Simulation summary

r2SCAN (on a learned potential's structures, which DFT didn't relax again where its forces were small, with any size correction from that potential's own relaxations) run on Li2UO4 in Pbam, ion: Li, by: vacancy, directions: 1 finished: lithium vacancy migration energy = 0.14 eV
r²SCAN run on AuCu3-type TmPt₃, element: H (remark: 4f levels left out) finished: mean binding energy of hydrogen in the interstices = -0.07 eV per atom, relative volume change on filling with hydrogen = 6.2 %, moles of H atoms taken up per mole of host formula units = 1, energy above the convex hull of competing phases when fully loaded with hydrogen = 13 meV/atom, average volume change per H atom added = 4.1 Å3
r²SCAN run on TaMo₄Sn₄ in I4/m finished: compression modulus = 132 GPa
r²SCAN run on ZrMnRu₂ in Fm-3m finished: maximum on-site magnetic moment = 3.79 μB, saturation magnetization = 0.00 T, magnitude of the spin polarization at the Fermi level = 0.0 %, energy advantage of parallel spin alignment over the best alternative arrangement = -41 meV per magnetic atom
r²SCAN run on Fe₂Co₃ in R-3m finished: atomic volume = 11.3 A^3/atom
r2SCANh run on CaZn₂N₂ in P-3m1 finished: computed Eg (direct) = 1.81 eV, crystal density = 5.41 g/cm^3; vs expt.: band gap 1.92 eV (trigonal, isostructural to CaMg2N2, ceramic, 300 K, photoluminescence)
GW (G0W0 from r2SCAN) run on barium triselenide in P-42₁m finished: computed bandgap energy = 2.28 eV; vs expt.: band gap 1.6 eV (powder, optical absorption edge)
r²SCAN run on Ti4VGaTe2 in I4/mcm finished: crystal density = 6.89 g/cm^3, energy relative to competing phases = 63 meV/atom, E_coh per atom = 4.38 eV per atom, density of states at the Fermi level = 0.89 per eV per atom